Calculations on HfZrCSi (space group P4/mmm) with SevenNet-0 (machine-learned potential) (remark: without LO-TO splitting) yield a top optical phonon of 462 cm-1.
Calculations on δ-HAlO2 (space group Pmn21) (under biaxial strain of +3% in the (001) plane, other dimensions fixed) with r2SCAN+rVV10 yield an energy relative to the unstrained cell of 16.43 meV/atom and a mean in-plane stress, positive in tension of 12.34 GPa.
Calculations on Cs2AgSbCl6 double perovskite (at 4 GPa) with LDA yield a hole mass (harmonic mean over directions) of 0.325 m_e.
With PBE, we obtain for the Ru-Ir compound Ru2Ir (space group P-3m1) a density of states within about 0.2 eV of the Fermi level of 0.948 states/eV per atom and a mean Fermi velocity of 5.714 10⁵ m/s.
With PET-OMAD-S (machine-learned potential), we obtain for hexagonal Na3Sb (space group P63/mmc) a volume of 28.9 Å³/atom. When it is measured, the volume is 29.48 Å³/atom (diffraction).
With EAM (force field), we obtain for the Ag-Al compound AgAl6 (space group R-3) a bulk modulus of 89 GPa.
Calculations on rock-salt ScN with AM05 yield a volume of 11.2 Å³/atom. When it is measured, the volume is 11.46 Å³/atom (diffraction).
Calculations on scheelite ZrGeO4 with PBE0@PBE yield a calculated band gap of 6.73 eV.
Calculations on SrAlGe (strontium aluminum germanide) (space group P-6m2) with PET-OMat-S (machine-learned potential) yield a volume of 25.8 Å³/atom.
With WC, we obtain for CaBe2P2 (space group P-3m1) a hole mass (harmonic mean over directions) of 0.264 m_e.
Calculations on 2H delafossite CuAlO2 with PBE+D2 yield a calculated band gap of 1.87 eV.
With WC, we obtain for fluorite CdF2 a volume of 13.1 Å³/atom. Measurements on CdF2 (Fm-3m) find a volume of 13.03 Å³/atom (diffraction).
Calculations on Al3AsSb2 (space group I-4m2) with PBEsol yield a mean electron mass of 0.13 m_e.
With PBEsol, we obtain for chernovite (YAsO4) an elastic constant C44 of 62.07 GPa, a highest zone-centre vibration of the computed cell of 863.0 cm⁻¹, a Poisson's ratio (Hill average) of 0.318, a longitudinal speed of sound in a polycrystal of 6.636 km/s, a transverse speed of sound in a polycrystal of 3.429 km/s and an elastic Debye temperature of 484.9 K.
Calculations on 2H-SnS2 (-0.5% (0001) biaxial strain) with PBE+D3 yield a mean electron mass of 0.43 m_e.
With PBEsol, we obtain for alpha-Ti a density of states within about 0.2 eV of the Fermi level of 1.066 states/eV per atom, a mean Fermi velocity of 2.748 10⁵ m/s, a Drude plasma energy (mean over directions) of 3.946 eV, a Drude plasma energy (in the basal plane) of 3.908 eV, a Drude plasma energy (along c) of 4.022 eV and a resistivity times mean free path, ρλ (mean over directions) of 11.38 10⁻¹⁶ Ω m². In the lab, it shows a plasma energy of 2.52 eV (Drude fit by eye to infrared optical constants).